DFT results

When NZr (space group I4/mmm, #139) is calculated with DFT-PBE, the calculated band gap is 0.00 eV. Measurements on NZr (Fm-3m) find a band gap of 0 eV (a metal, no gap). When AlGaInP3 (space group Cm, #8) is calculated with PET-OMat-S (machine-learned potential), the cell volume per atom is 22.6 Å^3/atom. We ran rev-vdW-DF2 on Te incorporated on the Se sublattice (TeSe) (next to 3 Sn) in GeSe2Sn (space group Pmn2_1, #31) (site fraction 1/16) (remark: doubtful) and found that its substitution energy E_sub is 0.57 eV. When a (110) slab of B3 AlP (5.8 Å thick film) is calculated with DFT-HSE06, the ionization potential (IP) is 6.07 eV. When As substituting for S (site 2 of 3) in Cd8S7Se (space group Cmmm) (1 in 14) is calculated with B3LYP (remark: doubtful), the total magnetic moment per cell is 0.000 μB and the largest local spin magnetic moment μ_spin is 0.000 μB. When a (111) slab of delta-H2Ti (space group Fm-3m, #225) (12.8 Å thick film) is calculated with DFT-PBE, the film thickness t from the outermost nuclear positions is 11.99 Å and the minimum interatomic distance is 1.894 Å. We ran DFT (LDA) on a neutral N vacancy (VN) (next to 6 Hf) in Hf3N5Zr2 (space group R-3m, #166) (30-atom cell, μi = μi(pure element)) (remark: doubtful: it includes the strain energy of another functional's geometry) and found that its defect formation energy is 4.58 eV. When In2STe (space group P3m1, #156) is calculated with PBE+D3(BJ), the ρ_calc is 5.287 g/cm3, the average nearest-neighbor distance is 2.700 Å, the a-axis length is 4.114 Å, the cell parameter along the c axis is 16.68 Å and the Te–neighbour distance averaged over the 3 closest atoms is 2.808 Å.